Crystal; Symmetry; System; Functional; Remark; Result; observed
Ga4GeMg2N8Sn; Amm2, No. 38; -; TASK; doubtful; orientationally averaged effective hole mass (harmonic average) 1.272 m0; -
Ag2CdSiS3Se; Cm; -; DFT-PBEsol; -; "orientationally averaged effective hole mass (harmonic average) 1.010 m0; arithmetic mean of the Voigt and Reuss shear moduli 17.50 GPa; modulus of elasticity (Hill average) 48.08 GPa; ν (Hill average) 0.374; speed of sound (longitudinal, polycrystalline) 4.191 km/s"; -
As4Cd2MgO4Y4Zn; I-42m, No. 121; -; DFT (r2SCAN); -; "orientationally averaged effective hole mass (harmonic average) 0.410 m0; formation energy referenced to the P-4m2 phases of Y2CdZnAs2O2 and Y2CdMgAs2O2 2.095 meV per atom"; -
Li4LaSb3O8; I4mm; -; DFT-PBEsol; doubtful: the gap is so narrow that the bands may be inverted; orientationally averaged effective hole mass (harmonic average) 0.426 m0; -
aluminum indium arsenide Al5InAs6; P31m, No. 157; -; DFT (LDA); -; orientationally averaged effective hole mass (harmonic average) 0.243 m0; -
bismuth rhodium bromide BiRhBr6; C2, No. 5; ultrathin sheet, 1L; rVV10; doubtful; orientationally averaged effective hole mass (harmonic average) 4.198 m0; -
rubidium scandium telluride RbSc5Te8; C2/m, No. 12; -; DFT (r2SCAN); -; orientationally averaged effective hole mass (harmonic average) 0.259 m0; -
Cl6CsLiTe; P312, No. 149; -; BLYP+D3(BJ); doubtful; orientationally averaged effective hole mass (harmonic average) 5.573 m0; -
magnesium manganese chloride Mg2MnCl6; C2/m, No. 12; -; r2SCAN+rVV10; doubtful; orientationally averaged effective hole mass (harmonic average) 1.536 m0; -
barium strontium nickel hydride BaSr3Ni2H8; Amm2, No. 38; -; vdW-DF3-opt2; doubtful; orientationally averaged effective hole mass (harmonic average) 0.686 m0; -
Cs2K4IBr5; Cmmm; -; DFT (r2SCAN); doubtful; orientationally averaged effective hole mass (harmonic average) 1.072 m0; -
CdSTe2Zn2; Imm2, No. 44; -; DFT-PBEsol; -; "orientationally averaged effective hole mass (harmonic average) 0.189 m0; arithmetic mean of the Voigt and Reuss shear moduli 21.48 GPa; modulus of elasticity (Hill average) 56.84 GPa; ν (Hill average) 0.323; speed of sound (longitudinal, polycrystalline) 3.865 km/s"; -
O7Si2Y2; P43212, No. 96; -; DFT (r2SCAN); -; "orientationally averaged effective hole mass (harmonic average) 3.358 m0; arithmetic mean of the Voigt and Reuss shear moduli 71.36 GPa; modulus of elasticity (Hill average) 186.1 GPa; c11 294.4 GPa; c12 102.4 GPa; c13 78.09 GPa"; O7Si2Y2 (C2/m): shear modulus 65 GPa, Young's modulus 170 GPa
Ga5PAs3Sb; Cm; -; DFT (r2SCAN); -; orientationally averaged effective hole mass (harmonic average) 0.127 m0; -
actinium copper fluoride AcCuF6; R-3m, No. 166; -; DFT-PBEsol; doubtful; orientationally averaged effective hole mass (harmonic average) 1.527 m0; -
CGe; P42/mnm, No. 136; -; DFT (r2SCAN); -; "orientationally averaged effective hole mass (harmonic average) 0.558 m0; arithmetic mean of the Voigt and Reuss shear moduli 129.6 GPa; modulus of elasticity (Hill average) 311.3 GPa; c12 101.3 GPa; c13 72.52 GPa; c33 437.1 GPa"; -
F2MnO6S2; P-3, No. 147; ultrathin sheet, thickness of 2 layers; r2SCAN+rVV10; -; "orientationally averaged effective hole mass (harmonic average) 3.904 m0; maximum local spin moment 4.438 μ_B"; -
Se2Te; C2, No. 5; ultrathin sheet, thickness of 5 layers; r2SCAN+D3(BJ)+SOC; -; orientationally averaged effective hole mass (harmonic average) 0.330 m0; -
LaPtSbO6; P312; -; vdW-DF2; doubtful; orientationally averaged effective hole mass (harmonic average) 2.455 m0; -
rubidium aluminum selenide RbAlSe2; C2/c, No. 15; -; TPSS; -; "orientationally averaged effective hole mass (harmonic average) 1.431 m0; median energy of optical excitations 6.479 eV"; -
ClGeI3Rb2; Immm, No. 71; -; hybrid DFT (HSE06); -; orientationally averaged effective hole mass (harmonic average) 0.167 m0; -
ilmenite-type MgGeO3; R-3; -; DFT-PBEsol; -; orientationally averaged effective hole mass (harmonic average) 1.972 m0; -
Li4Rb4SSeTe2; I4mm, No. 107; -; DFT-PBEsol; doubtful; orientationally averaged effective hole mass (harmonic average) 0.827 m0; -
α-Bi2O3; P21/c; -; DFT-PBEsol; -; orientationally averaged effective hole mass (harmonic average) 1.208 m0; -
C2F4LuSc3; Cm, No. 8; -; DFT-PBEsol; doubtful; orientationally averaged effective hole mass (harmonic average) 1.012 m0; -
Ti-Ru-Ir-Al compound TiRuIrAl; F-43m, No. 216; -; TASK; -; orientationally averaged effective hole mass (harmonic average) 0.174 m0; -
Cu3AgSb4S8; Pm; -; DFT-PBEsol; -; "orientationally averaged effective hole mass (harmonic average) 1.328 m0; formation energy referenced to the Pnma phases of CuSbS2 and AgSbS2 3.258 meV per atom"; -
BiSb2ScSe6; Cm, No. 8; ultrathin sheet, thickness of 2 layers; r2SCAN+rVV10; -; orientationally averaged effective hole mass (harmonic average) 1.010 m0; -
half-Heusler AsHfRh; F-43m, No. 216; -; DFT (r2SCAN); -; orientationally averaged effective hole mass (harmonic average) 0.249 m0; -
ordered Ga2Te2.5Se0.5; P1, No. 1; -; DFT (r2SCAN); -; "orientationally averaged effective hole mass (harmonic average) 0.308 m0; formation energy referenced to the Cc phases of Ga2Se3 and Ga2Te3 3.479 meV per atom"; -
ThPbI2Br4; Cc; -; DFT (r2SCAN); -; "orientationally averaged effective hole mass (harmonic average) 0.773 m0; ω_max(Γ) of the simulation cell 196.1 1/cm; formation energy referenced to the P-31c phases of ThPbI6 and ThPbBr6 2.582 meV per atom"; -
Mg2S4TeZn3; R3m, No. 160; -; WC; doubtful: the gap is so narrow that the bands may be inverted; orientationally averaged effective hole mass (harmonic average) 0.354 m0; -